Calculated properties

[DFT-r2SCAN] O5 P1 Ta1 [C2/c, monoclinic] (remark: doubtful: the k-points may have missed a band edge, or a crossing of bands): theoretical E_gap = 4.14 eV
[PBE0@PBE] 14H-SiC: theoretical E_gap = 3.39 eV [experimental value: SiC (6H, P63mc): band gap 2.9 eV (300 K, indirect)]
[PBEsol+D3(BJ)] CuPt-ordered InGaSb2, under biaxial strain of +2% in the (0001) plane: theoretical E_gap = 0.00 eV [experimental value: unstrained Ga0.5In0.5Sb (alloy, F-43m): band gap 0.34 eV]
[DFT-PBE] Al2 Ge1 O6 Sr1 [P4/mmm, tetragonal], under 2 GPa: theoretical E_gap = 0.00 eV
[revPBE] w-BN [P6_3mc, hexagonal], under biaxial strain of +1.6% in the (10-10) plane: theoretical E_gap = 5.37 eV [experimental value: unstrained BN (phase not stated): band gap 6.4 eV (300 K, indirect)]
[DFT (LDA)] C3 Hf2 Zr1 [P2/m, monoclinic]: theoretical E_gap = 0.00 eV
[vdW-DF-cx] Cd1 O2 Sn1 [P4/nmm, tetragonal]: theoretical E_gap = 0.97 eV
[DFT (LDA)] Ta2O5 [Cmmm], -2% uniaxial strain along [010]: theoretical E_gap = 1.90 eV [experimental value: unstrained Ta2O5 (phase not stated): band gap 3.9 eV]
[r²SCANh] S5 Ta2 [C2/m, monoclinic], under 2 GPa: theoretical E_gap = 0.00 eV
[HSE06@PBE] As4 Mg1 Si2 Zn1 [I-4, tetragonal], ε = -3.6% along [110], all other strain components zero: theoretical E_gap = 1.71 eV
[DFT-HSE06] perite (PbBiO2Cl), shear strain of +4.5% between the [010] and [001] directions: theoretical E_gap = 3.09 eV [experimental value: PbBiO2Cl (Cmcm): optical gap 2.45 eV (at an unstated temperature, by diffuse reflectance, on a powder)]
[r²SCAN+D3(BJ)] B3 Ga1 N2 P2 [Pmm2, orthorhombic]: theoretical E_gap = 0.56 eV
[PBEsol0] Bi6 S1 Se4 Te4, two-dimensional structure: theoretical E_gap = 1.86 eV
[DFT-PBE] Se2 Sn1 Te1 Zn2 [P3m1, trigonal], under 1.5 GPa: theoretical E_gap = 0.20 eV
[DFT-HSE06] B1 In1 N2 [P-6m2, hexagonal]: theoretical E_gap = 0.54 eV
[LDA (VWN)] Hf1 S1 Se1 [P3m1, trigonal]: theoretical E_gap = 0.40 eV